As measured, undoped MgSiN2 (wurtzite-type superstructure, orthorhombic, Pna21) has a band gap of 5.6 eV (powder, X-ray absorption and emission spectroscopy).
Task: estimate the PBEsol result for Sb_Si in β-NaFeO2-type magnesium silicon nitride (doped with 12.5% antimony).
Answer: calculated largest energy gap near the Fermi level 2.152 eV and calculated energy separation between the highest filled and lowest empty states 0.140 eV

Q: What does PBE+D3 give for In_Zn in ordered Cd0.5Zn0.5Te (space group P-4m2) (12.5% In-doped, under -2% (001) epitaxial strain)?
A: The total magnetization of the cell is 0.902 Bohr magnetons and the largest atomic spin magnetic moment is 0.129 Bohr magnetons.

Q: What does PBEsol give for the (11-20) surface of YScInN3 (space group P3m1) (10.1 Å film)?
A: The E_vac − E_VBM is 3.74 eV.

Q: What does PBEsol give for AlGaNP (space group P3m1) (remark: doubtful)?
A: The shear modulus (VRH average) is 54.54 GPa, the Hill Young's modulus E_H is 140.5 GPa, the c11 is 170.6 GPa, the c12 is 76.03 GPa, the c13 is 61.09 GPa and the c33 is 267.9 GPa.

Task: estimate the PET-MAD-S 1.6+D3(BJ) (machine-learned potential) result for a (11-20)-oriented HfSiC2 surface (space group P3m1) (4.9 Å thick layer).
Answer: specific surface energy 2.14 J m⁻²

Task: estimate the PBE result for Zn2MgO3 (space group P3m1).
Answer: unit cell dimension a 3.268 angstrom, length of lattice vector c 7.965 angstrom, mass density 4.578 g/cc, mean nearest-neighbour distance 1.993 angstrom and shortest interatomic distance d_min 1.986 angstrom

Task: estimate the PBE result for Al_Hf (site 1 of 2) in HfSeS (space group P3m1) (1/8 substitution) (remark: doubtful: it includes the strain energy of another functional's geometry).
Answer: substitution energy E_sub 2.99 eV

Q: What does PET-OMat-S+D3(BJ) (machine-learned potential) give for a neutral S vacancy in LuSH (space group P4/nmm) (24-atom cell, from the pure elements)?
A: The E_f is 4.54 eV.